First-principles data

* Li3LaPSb (P3m1): PBE (remark: without LO-TO splitting) maximum zone-center phonon frequency (no LO-TO splitting) 417 1/cm
* tetragonal SrRu2TiO6 (P4/mmm): CHGNet 0.3.0 (machine-learned potential) (remark: without LO-TO splitting) maximum zone-center phonon frequency (no LO-TO splitting) 757 1/cm
* InAuSb2 (P3m1): PBEsol (remark: without LO-TO splitting) maximum zone-center phonon frequency (no LO-TO splitting) 172 1/cm
* fluorite-type PtIn2: PBEsol (remark: without LO-TO splitting) maximum zone-center phonon frequency (no LO-TO splitting) 145 1/cm
* monoclinic Ni3Cu3Sn2 (Pm): MACE-MPA-0 (machine-learned potential) (remark: without LO-TO splitting) maximum zone-center phonon frequency (no LO-TO splitting) 218 1/cm
* InGaSeTe (P-3m1): r2SCAN+rVV10 (remark: without LO-TO splitting) maximum zone-center phonon frequency (no LO-TO splitting) 257 1/cm
* tetragonal KYNb2O6 (P4/mmm): MACE-MPA-0 (machine-learned potential) (remark: without LO-TO splitting) maximum zone-center phonon frequency (no LO-TO splitting) 633 1/cm
* CsCl-type rhodium aluminide: PBEsol (remark: without LO-TO splitting) maximum zone-center phonon frequency (no LO-TO splitting) 290 1/cm
* hexagonal WMoS2Se2 (P-6m2), external pressure of 6 GPa: SevenNet-l3i5+D3(BJ) (machine-learned potential) (remark: without LO-TO splitting) maximum zone-center phonon frequency (no LO-TO splitting) 448 1/cm
* orthorhombic Pb2MgFeO4 (Pmmm): MACE-MPA-0 (machine-learned potential) (remark: without LO-TO splitting) maximum zone-center phonon frequency (no LO-TO splitting) 494 1/cm
* rhombohedral ZnHfO3 (R3c): SevenNet-l3i5 (machine-learned potential) (remark: without LO-TO splitting) maximum zone-center phonon frequency (no LO-TO splitting) 727 1/cm
* tetragonal NaMgAs (P4/nmm): PBE (remark: without LO-TO splitting) maximum zone-center phonon frequency (no LO-TO splitting) 304 1/cm
* B1 strontium sulfide, uniaxially strained by +1% along [001]: PBEsol+D3(BJ) (remark: without LO-TO splitting) maximum zone-center phonon frequency (no LO-TO splitting) 202 1/cm; vs measured: unstrained SrS (NaCl type, Fm-3m): zone-centre TO phonon 194 cm⁻¹
* MoSSe, sheet: PBEsol (remark: without LO-TO splitting) maximum zone-center phonon frequency (no LO-TO splitting) 443 1/cm
* L12-ordered Cu3Ag, (001) plane strained biaxially by -2%: PET-OMat-S (machine-learned potential) (remark: without LO-TO splitting) maximum zone-center phonon frequency (no LO-TO splitting) 227 1/cm
* Ti2AlC MAX phase (P63/mmc), at 6 GPa: PET-OMat-S (machine-learned potential) (remark: without LO-TO splitting) maximum zone-center phonon frequency (no LO-TO splitting) 675 1/cm
* AgNS3 (R3c): SevenNet-l3i5 (machine-learned potential) (remark: without LO-TO splitting) maximum zone-center phonon frequency (no LO-TO splitting) 709 1/cm
* tetragonal NaZn2Ta3O10 (P4/mmm): SevenNet-l3i5+D3(BJ) (machine-learned potential) (remark: without LO-TO splitting) maximum zone-center phonon frequency (no LO-TO splitting) 904 1/cm
* hexagonal PtPdSi (P-62m), (0001) plane strained biaxially by -1.5%: PBE (remark: without LO-TO splitting) maximum zone-center phonon frequency (no LO-TO splitting) 390 1/cm
* tetragonal ordered InP0.5As0.5 (P-4m2), (001) plane strained biaxially by +1.5%: GFN1-xTB (tight binding) (remark: without LO-TO splitting) maximum zone-center phonon frequency (no LO-TO splitting) 322 1/cm
* C15 SrPd2: r2SCAN (remark: without LO-TO splitting) maximum zone-center phonon frequency (no LO-TO splitting) 214 1/cm
* zinc-blende mercury selenide, (111) plane strained biaxially by +2.4%: PBE (remark: without LO-TO splitting) maximum zone-center phonon frequency (no LO-TO splitting) 108 1/cm; vs measured: unstrained HgSe (F-43m): highest zone-centre phonon 133 cm⁻¹ (90 K, Raman scattering)
* orthorhombic ordered GeS0.5Se0.5 (Pmn21): rev-vdW-DF2 (remark: without LO-TO splitting) maximum zone-center phonon frequency (no LO-TO splitting) 291 1/cm
* delafossite LuAgO2 (R-3m), +0.5% uniaxial strain along [11-20]: PBEsol (remark: without LO-TO splitting) maximum zone-center phonon frequency (no LO-TO splitting) 619 1/cm